Q: What does PBEsol+SOC give for tetragonal NiPt2CoFe2 (P4mm)?
A: The magnetization M is 1.48 μB per atom.

Task: estimate the optB86b-vdW result for orthorhombic Ag4NiRh (Pmmm).
Answer: magnetization M 0.08 μB per atom

Q: What does PBEsol+U give for rhombohedral manganese metasilicate (R-3) (biaxially strained by +1.6% in the (0001) plane)?
A: The magnetization M is 0.00 μB per atom.

Task: estimate the HSE result for monoclinic Ni2CoBa6Ge3 (Cm).
Answer: magnetization M 0.22 μB per atom

Task: estimate the MN15-L result for tetragonal MnCs2Cl4Br2 (I4/mmm).
Answer: magnetization M 0.33 μB per atom

Task: estimate the r²SCAN result for tetragonal Al3CoRh2 (P4/mmm).
Answer: magnetization M 0.08 μB per atom

Q: What does SOGGA give for cubic Ru3HfN4 (Pm-3m)?
A: The magnetization M is 0.29 μB per atom.

Q: What does WC give for cubic Ni7Mn (Fm-3m)?
A: The magnetization M is 0.96 μB per atom.

Q: What does r²SCAN+rVV10 give for orthorhombic MnCa2O3 (Immm)?
A: The magnetization M is 0.57 μB per atom.

Task: estimate the revPBE0 result for orthorhombic RhLi3O4 (Cmmm) (biaxially strained by +2% in the (010) plane).
Answer: magnetization M 0.00 μB per atom

Task: estimate the r²SCAN+rVV10 result for orthorhombic SnFe5 (Cmmm) (keeping the Fe5Ge lattice).
Answer: magnetization M 2.11 μB per atom

Q: What does r²SCAN+rVV10 give for FeSi2 (I4/mcm) (remark: not the ground state)?
A: The magnetization M is 0.39 μB per atom.

Task: estimate the r²SCAN+rVV10 result for trigonal ordered MoPtSe3.5Te0.5 (P3m1) (keeping the Zr2Pt2Se7Te lattice) (remark: doubtful: two programs disagree under rVV10).
Answer: magnetization M 0.35 μB per atom

Q: What does DFT-LDA give for cubic RuTaK2O6 (Fm-3m)?
A: The magnetization M is 0.00 μB per atom.

Task: estimate the mBEEF result for trigonal InHgMoF6 (P312) (keeping the MoZnInF6 lattice).
Answer: magnetization M 0.33 μB per atom

Task: estimate the HSE result for tetragonal CoNiS2 (P-4m2) (+1.5% [100] uniaxial strain).
Answer: magnetization M 0.25 μB per atom

Q: What does GGA-PBEsol give for tetragonal NaBVO4 (I-4)?
A: The magnetization M is 0.14 μB per atom.

Q: What does r²SCAN give for tetragonal Al2CuCo3 (P4mm) (biaxially strained by +1.5% in the (001) plane)?
A: The magnetization M is 0.66 μB per atom.

Q: What does r²SCAN+rVV10 give for CaMnCr4Se8 (F-43m) (-0.5% uniaxial strain along [111])?
A: The magnetization M is 1.21 μB per atom.

Q: What does TPSSh give for cubic GaVF3 (Pm-3m)?
A: The magnetization M is 0.00 μB per atom.

Task: estimate the GGA-PBEsol result for tetragonal SnNi8 (I4/mmm) ((001)-plane biaxial strain: +3%, cell clamped out of plane).
Answer: magnetization M 0.30 μB per atom

Task: estimate the GGA-PBEsol result for tetragonal manganese selenide (I-4m2).
Answer: magnetization M 0.00 μB per atom

Q: What does r²SCAN+SOC give for tetragonal InEr2La (P4/mmm)?
A: The magnetization M is 1.48 μB per atom.

Task: estimate the WC result for cubic Mo2MgSe4 (Fd-3m) (remark: not the ground state).
Answer: magnetization M 0.80 μB per atom

In the lab, unstrained FeNi (alloy, Fm-3m) shows a saturation moment per atom of 1.64 μB (magnetic induction).
Task: estimate the r²SCAN+SOC result for L10 FeNi (P4/mmm) (-3% [100] uniaxial strain).
Answer: magnetization M 1.73 μB per atom

Task: estimate the LDA+U result for triclinic CuGeF6 (P-1).
Answer: magnetization M 0.12 μB per atom

Q: What does GGA-PBEsol give for trigonal Au2TiYGe2 (P3m1)?
A: The magnetization M is 0.16 μB per atom.

Task: estimate the r²SCAN result for Fe2GaB2 (P2/m).
Answer: magnetization M 0.61 μB per atom

Task: estimate the optPBE-vdW result for orthorhombic cuprous chromite (Cmcm).
Answer: magnetization M 0.00 μB per atom

In experiments on unstrained SrRuO3 (orthorhombic), the saturation moment per atom is 0.28 μB (low temperature).
Task: estimate the TASK result for tetragonal SRO (I4/mcm) (biaxially strained by -0.5% in the (110) plane).
Answer: magnetization M 0.41 μB per atom

In experiments on unstrained FePt3 (disordered fcc, Fm-3m), the saturation moment per atom is 1 μB (disordered by cold working, low temperature).
Q: What does HSE give for L12 FePt3 (Pm-3m) (+1.6% biaxial strain in the (001) plane, other dimensions held) (remark: not the ground state)?
A: The magnetization M is 1.34 μB per atom.

Task: estimate the TASK result for Ba2LaRuO6 (P-1) (+1% biaxial strain in the (100) plane) (remark: not the ground state).
Answer: magnetization M 0.30 μB per atom